Calculated properties

formula  space group  system  functional  result  lab value
Mg3Y4Fe2  P2/m  -  DFT-r2SCAN  atomic volume 25 Å^3/atom  -
KPrS2  R-3m  under biaxial strain of -1.6% in the (0001) plane  DFT-PBEsol  length of lattice vector a 4.057 Å; c-axis length 22.03 Å; ρ 3.873 g/cc; average distance from each atom to its closest neighbor 2.891 Å; minimum first-shell coordination distance d_min of S 2.796 Å; maximum distance from S to its first-shell neighbors 2.796 Å  unstrained KPrS2 (α-NaFeO2 type, R-3m): a = 4.185, c = 21.75 Å (X-ray diffraction)
Cd2ZnS2Se  I4mm  -  DFT-PBEsol  formation energy -0.5 eV atom⁻¹  -
YAlCl6  C2  under biaxial strain of +1% in the (001) plane  HSE06+D3  maximum distance from Cl to its first-shell neighbors 2.649 Å; strain perpendicular to the (001) plane -0.394 %  -
Ge4Si5C3  P3m1  +0.8% biaxial strain in the (0001) plane  DFT-r2SCAN  strain perpendicular to the (0001) plane -0.293 %  -
Rb2CuAuC4  P4/mmm  -  PET-MAD-S 1.6+D3(BJ) (machine-learned potential)  atomic volume 25 Å^3/atom  -
Cs2MoF6  P-3m1  -  TPSS  highest spin magnetic moment among all atomic sites 1.651 μ_B  -
chalcopyrite CdGeP2  I-42d  -  PET-OMAD-S (machine-learned potential)  atomic volume 22 Å^3/atom  volume = 22.15 Å³/atom (diffraction)